Simulation summary

We ran r²SCAN on the tetragonal In2 Ta1 Ti3(110) surface (P4/mmm) (film thickness 9.3 Å) and found that its surface energy is 1.80 J/m2. When the tetragonal Au5 Ba2 Ga1(100) surface (I4mm) (film thickness 9.8 Å) is calculated with GGA-PBEsol, the density of states within about 0.2 eV of the Fermi level is 0.434 states/eV per atom. When tetragonal Ir1 Pt1 Zr4 (P4/mcc) is calculated with optB88-vdW, the density of states within about 0.4 eV of the Fermi level is 1.179 states/eV per atom. Experimentally, Er1 Pd2 Si2 (I4/mmm) has an ordered moment of 8.8 μB (for Er). When tetragonal Er1 Pd2 Si2 (I4/mmm) is calculated with BEEF-vdW, the density of states within about 0.4 eV of the Fermi level is 1.191 states/eV per atom, the spin polarisation near the Fermi level is -56.42 % and the largest spin moment on one atom is 2.499 μB. We ran r²SCAN on a neutral native B interstitial in rhombohedral B3 V1 (R3̄m) (32-atom host supercell, V-rich regime) and found that its formation energy is 3.14 eV. When Rb2InBiCl6 (R3) is calculated with HSE, the volume is 36.3 Å³/atom. We ran PET-OMat-S (machine-learned potential) on Zn-site Cd (12-fold site) in monoclinic Cu2 Sc2 Zn3 (C2/m) (substitution level 1/12) and found that its substitution energy is 0.39 eV. We ran r²SCAN on the tetragonal As2 Ba1 Ir1 Mn1(100) surface (I4̄m2) (film thickness 5.9 Å) (remark: not the ground state) and found that its surface energy is 0.90 J/m2. When Ge substituting for Ti in 1T-TiTe2 (P-3m1) (25% Ge) is calculated with LDA (VWN), the density of states within about 0.4 eV of the Fermi level is 0.562 states/eV per atom. We ran GGA-PBEsol on Nb-site Cu in double perovskite strontium aluminum niobate (substitution level 1/4) and found that its calculated widest gap near the Fermi level is 2.781 eV and its calculated gap between filled and empty levels is 0.000 eV. We ran HISS on a sheet of MoSSe and found that its calculated widest gap near the Fermi level is 2.208 eV and its calculated gap between filled and empty levels is 2.208 eV. When Sc-site Mn in orthorhombic perovskite scandium orthoaluminate (substitution level 1/8) is calculated with GW (G0W0 from r²SCAN) (remark: doubtful), the calculated widest gap near the Fermi level is 3.038 eV. When the (11-20) surface of RuRh2Co (R-3m) (4.0 Å film) is calculated with GGA-PBEsol, the work function is 4.50 eV. As measured, undoped YTaO4 (C2/c) has a band gap of 5.0 eV (transmittance). We ran r²SCAN+D3(BJ)-ATM on Y-site Mo in M-type yttrium orthotantalate (substitution level 1/8) (remark: doubtful) and found that its calculated widest gap near the Fermi level is 2.093 eV. We ran vdW-DF3-opt1 on the trigonal Au1 Bi2 Ni1(101̄0) surface (P3̄m1) (film thickness 15.0 Å) (remark: doubtful: it includes the strain energy of another functional's geometry) and found that its surface energy is 0.75 J/m2. When the (110) surface of MgAg2Cu (Fm-3m) (4.4 Å film) is calculated with HSE (remark: doubtful: the k-mesh, or the interpolation on it, may be too coarse), the work function is 4.07 eV.